DFT results

In experiments on MnAlGe (P4/nmm), the band gap is 0 eV (metallic, no gap). Cu2Sb-type MnAlGe in No. 129 (double counting: fixed, kelvin: 600, wavelength: 633) was studied in r2SCAN+DMFT at 600 K with a fixed double counting, where its paramagnet's gap in DMFT's optics equals 0.0 eV and its reflectance at 633 nm by DMFT equals 47 %. Experimentally, Ni (Fm-3m) has a band gap of 0 eV (a metal, no gap). fcc Ni (double counting: fixed, kelvin: 600, wavelength: 633) was studied in r2SCAN+DMFT at 600 K with a fixed double counting, where its paramagnet's gap in DMFT's optics equals 0.0 eV, its reflectance at 633 nm by DMFT equals 67 %, its absorption coefficient at 633 nm by DMFT equals 77.3 per μm, its weight of the conductivity under 0.5 eV by DMFT, as a share of the bands' equals 70 %, its solar absorptance of a metal's flat surface by DMFT equals 31 % and its daylight transmittance of a metal's 10 nm film by DMFT equals 29 %.